DFT results

[DFT-r2SCAN] NiTiGe (No. 62): volume per atom = 13.7 Å³/atom
[DFT-r2SCAN] Zr16H (No. 156), no spin: volume per atom = 22.3 Å³/atom
[DFT-r2SCAN] Sc2Pt2O7 (No. 227): volume per atom = 10.9 Å³/atom
[DFT-r2SCAN] ZnCN2 (No. 122): volume per atom = 13.1 Å³/atom; vs experiment: volume 13.16 Å³/atom (293 K, diffraction)
[DFT-r2SCAN] Pd6LiAs (No. 123): volume per atom = 14.7 Å³/atom
[DFT-PBEsol] Ti8GaLa7Sb8O48 (No. 149): volume per atom = 12.9 Å³/atom
[DFT-r2SCAN] Zn2SiS4 (No. 121): volume per atom = 20.7 Å³/atom
[r2SCAN+rVV10] Ca2LaZn (I4/mmm): volume per atom = 33.4 Å³/atom
[r2SCAN+U] MoSrO3 (No. 12): volume per atom = 12.8 Å³/atom
[DFT-r2SCAN] Ta2SrBaO6 (No. 225): volume per atom = 13.4 Å³/atom
[DFT-PBEsol] CdZr6N4 (Cmcm): volume per atom = 14.4 Å³/atom
[DFT-r2SCAN] LaNaP2S6 (No. 163): volume per atom = 26.2 Å³/atom